Calculated properties

DFT (r2SCAN) run on Re2Ti5B6 [Cmmm] finished: compression modulus = 254 GPa
DFT (r2SCAN) run on tungsten trioxide (WO3) [Pnma] finished: compression modulus = 57 GPa; vs experiment: WO3 (P21/c): bulk modulus 27 GPa
DFT (r2SCAN) run on Be4PtRh [F222] finished: compression modulus = 194 GPa
DFT (r2SCAN) run on Al2VO4 [P4122] finished: compression modulus = 219 GPa
DFT (r2SCAN) run on Zn4SiP4 [P-4m2] finished: compression modulus = 84 GPa
DFT (r2SCAN) run on Ti3Hg3B4 [P-3m1] finished: compression modulus = 136 GPa
r²SCAN+U run on Cr7Zn2Se3S6 [P-31m] finished: compression modulus = 91 GPa
DFT-PBEsol run on Zr2Ta2NbAl15 [P4/mmm] finished: compression modulus = 123 GPa
DFT (r2SCAN) run on ZrInTe [P4/nmm] finished: compression modulus = 85 GPa
DFT (r2SCAN) run on Re3WZr2 [P6_3/mmc] finished: compression modulus = 254 GPa
DFT (r2SCAN) run on TaVC [Pnma] finished: compression modulus = 259 GPa
DFT-PBEsol run on CrVTa [Cmcm] finished: compression modulus = 236 GPa
DFT (r2SCAN) run on ZrGd3O [Pm-3m] finished: compression modulus = 64 GPa
DFT (r2SCAN) run on Al2Ir3Ti [P4/mmm] finished: compression modulus = 250 GPa
DFT (r2SCAN) run on ZrB3 [R-3m] finished: compression modulus = 194 GPa
DFT (r2SCAN) run on Zr9O10 [C2] finished: compression modulus = 211 GPa
DFT (r2SCAN) run on yttrium monoxide (YO) [R-3m] finished: compression modulus = 113 GPa
DFT (r2SCAN) run on X2 phase yttrium orthosilicate finished: compression modulus = 99 GPa; vs experiment: bulk modulus 108 GPa (polycrystal, impulse excitation)
DFT (r2SCAN) run on MgV3O4 [P-4m2] finished: compression modulus = 184 GPa
DFT-PBEsol run on C15 V2Hf finished: compression modulus = 156 GPa; vs experiment: bulk modulus 117 GPa (sound velocity)
DFT (r2SCAN) run on Nb2ScCs3O8 [P-3m1] finished: compression modulus = 52 GPa
DFT (r2SCAN) run on Ta6C5 [C2/m] finished: compression modulus = 286 GPa
DFT (r2SCAN) run on TaW2B6 [R-3m] finished: compression modulus = 329 GPa
DFT (r2SCAN) run on Cu2Hf2Th2O [I4/mmm] finished: compression modulus = 100 GPa